Pb4CdSe5 (I4/mmm) | PET-OMat-S (machine-learned potential) | shear modulus (Hill average): 21.81 GPa | Young's modulus (Hill average): 55.69 GPa | elastic constant C11: 69.93 GPa | elastic constant C12: 40.60 GPa | elastic constant C13: 13.14 GPa | elastic constant C33: 100.9 GPa
Sc4YN5 (C2/m) | PET-MAD-S 1.6 (machine-learned potential) | shear modulus (Hill average): 151.3 GPa | Young's modulus (Hill average): 354.1 GPa | Poisson's ratio (Hill average): 0.170 | longitudinal speed of sound in a polycrystal: 9.000 km/s | transverse speed of sound in a polycrystal: 5.674 km/s | elastic Debye temperature: 812.8 K
Ge2STe (R-3m) | LDA | shear modulus (Hill average): 50.42 GPa | Young's modulus (Hill average): 120.4 GPa | elastic constant C11: 129.9 GPa | elastic constant C12: 29.05 GPa | elastic constant C13: 41.71 GPa | elastic constant C33: 106.3 GPa
RuSi (ruthenium monosilicide) (P213), lattice fixed to that of CoSi | PET-OMat-S (machine-learned potential) | shear modulus (Hill average): 178.2 GPa | Young's modulus (Hill average): 479.2 GPa | elastic constant C11: 738.7 GPa | elastic constant C12: 401.1 GPa | elastic constant C44: 184.8 GPa | Poisson's ratio (Hill average): 0.344
wurtzite cadmium(II) telluride (P63mc) | LAK | shear modulus (Hill average): 14.44 GPa | Young's modulus (Hill average): 38.29 GPa | elastic constant C11: 57.05 GPa | elastic constant C12: 29.87 GPa | elastic constant C13: 21.37 GPa; vs measured: CdTe (F-43m): shear modulus = 14.2 GPa, Young's modulus = 35.9 GPa (ceramic, 298 K, hot pressed)
InB2AlN4 (P3m1) | PET-OMAD-S (machine-learned potential) | shear modulus (Hill average): 93.67 GPa | Young's modulus (Hill average): 245.9 GPa | elastic constant C11: 297.0 GPa | elastic constant C12: 183.3 GPa | elastic constant C13: 111.3 GPa | elastic constant C33: 610.7 GPa
TiMoCo2Si2 (P21/m) | PET-OMat-S (machine-learned potential) | shear modulus (Hill average): 110.5 GPa | Young's modulus (Hill average): 281.2 GPa
β-cobalt monoaluminide | EAM (force field) | shear modulus (Hill average): 30.33 GPa | Young's modulus (Hill average): 84.48 GPa | elastic constant C11: 140.6 GPa | elastic constant C12: 126.8 GPa | elastic constant C44: 71.41 GPa | Poisson's ratio (Hill average): 0.393; vs measured: Young's modulus = 300 GPa (B2, 250 K)
HfGeSi4N8 (R3m) | PET-MAD-S 1.6 (machine-learned potential) | shear modulus (Hill average): 189.6 GPa | Young's modulus (Hill average): 456.2 GPa | elastic constant C11: 538.4 GPa | elastic constant C12: 136.1 GPa | elastic constant C13: 106.4 GPa | elastic constant C33: 532.4 GPa
GdIn3 (Pm-3m) | CHGNet 0.3.0 (machine-learned potential) | shear modulus (Hill average): 6.83 GPa | Young's modulus (Hill average): 19.70 GPa | elastic constant C11: 63.42 GPa | elastic constant C12: 54.35 GPa | elastic constant C44: 8.98 GPa | Poisson's ratio (Hill average): 0.443
Ta2Rh (I4/mcm) | PET-OMAD-S (machine-learned potential) | shear modulus (Hill average): 54.62 GPa | Young's modulus (Hill average): 151.3 GPa | elastic constant C11: 304.5 GPa | elastic constant C12: 193.8 GPa | elastic constant C13: 154.2 GPa | elastic constant C33: 355.3 GPa
sphalerite-type cadmium(II) selenide | PBE | shear modulus (Hill average): 15.07 GPa | Young's modulus (Hill average): 40.69 GPa | elastic constant C11: 56.87 GPa | elastic constant C12: 39.49 GPa | elastic constant C44: 21.79 GPa; vs measured: CdSe (F-43m): Young's modulus = 53 GPa (film, on GaSb (211)B substrate, nanoindentation); CdSe (P63mc): shear modulus = 15.3 GPa
BiTaBr8 (P2/m) | PBE+D3(BJ) | shear modulus (Hill average): 7.67 GPa | Young's modulus (Hill average): 19.58 GPa | Poisson's ratio (Hill average): 0.277
ScAlSb2 (P3m1) | LDA | shear modulus (Hill average): 9.17 GPa | Young's modulus (Hill average): 25.93 GPa | elastic constant C11: 66.86 GPa | elastic constant C12: 35.45 GPa | elastic constant C13: 41.25 GPa
BaBrI (P3m1) | rev-vdW-DF2 | shear modulus (Hill average): 5.07 GPa | Young's modulus (Hill average): 13.34 GPa | elastic constant C11: 28.19 GPa | elastic constant C12: 10.32 GPa | elastic constant C13: 9.27 GPa
zinc-blende indium monophosphide | LDA | shear modulus (Hill average): 33.91 GPa | Young's modulus (Hill average): 87.73 GPa | elastic constant C11: 100.3 GPa | elastic constant C12: 56.11 GPa | elastic constant C44: 45.15 GPa; vs measured: shear modulus = 36.5 GPa (zincblende, isotropic polycrystal average), Young's modulus = 89 GPa, C11 = 101.1 GPa, C12 = 56.1 GPa (298 K), C44 = 46 GPa (single crystal, 298 K)
CsPbI3 (caesium lead triiodide) (Pm-3m), lattice fixed to that of CsPbBr3 | LDA | shear modulus (Hill average): 14.12 GPa | Young's modulus (Hill average): 38.43 GPa | elastic constant C11: 110.9 GPa | elastic constant C12: 13.79 GPa | elastic constant C44: 4.04 GPa | Poisson's ratio (Hill average): 0.361
MgCd2ZnO4 (P3m1) | SevenNet-0 (machine-learned potential) | shear modulus (Hill average): 24.82 GPa | Young's modulus (Hill average): 68.86 GPa | elastic constant C11: 134.5 GPa | elastic constant C12: 81.44 GPa | elastic constant C13: 81.67 GPa | elastic constant C33: 160.3 GPa
Ba2ZrTiO6 (Fm-3m) | PBE | shear modulus (Hill average): 97.27 GPa | Young's modulus (Hill average): 241.8 GPa | elastic constant C11: 285.8 GPa | elastic constant C12: 91.98 GPa | elastic constant C44: 97.51 GPa
CaZrNP (R3m) | PET-OMAD-S (machine-learned potential) | shear modulus (Hill average): 67.34 GPa | Young's modulus (Hill average): 169.4 GPa | elastic constant C11: 188.3 GPa | elastic constant C12: 78.89 GPa | elastic constant C13: 76.29 GPa | elastic constant C33: 212.8 GPa
InB3P4 (P-43m) | MACE-MPA-0 (machine-learned potential) | shear modulus (Hill average): 42.92 GPa | Young's modulus (Hill average): 114.2 GPa | elastic constant C11: 150.6 GPa | elastic constant C12: 92.76 GPa | elastic constant C44: 55.92 GPa | Poisson's ratio (Hill average): 0.330
Ga3As2Bi (I-4m2) | PBE | shear modulus (Hill average): 27.98 GPa | Young's modulus (Hill average): 70.62 GPa | elastic constant C11: 89.09 GPa | elastic constant C12: 25.28 GPa | elastic constant C13: 34.83 GPa | elastic constant C33: 77.05 GPa
Zr2TiSnS8 (C2/c) | PET-OMat-S+D3(BJ) (machine-learned potential) | shear modulus (Hill average): 28.33 GPa | Young's modulus (Hill average): 70.55 GPa | highest zone-centre vibration of the computed cell: 344.9 cm⁻¹ | energy relative to the C2/m order with 67% unlike pairs: -1.376 meV/atom | Poisson's ratio (Hill average): 0.245 | longitudinal speed of sound in a polycrystal: 4.678 km/s
zinc-blende SiGe | PBEsol | shear modulus (Hill average): 55.35 GPa | Young's modulus (Hill average): 135.3 GPa | energy relative to the P3m1 structure: 3.80 meV/atom | Poisson's ratio (Hill average): 0.222 | Vickers hardness (empirical estimate): 8.357 GPa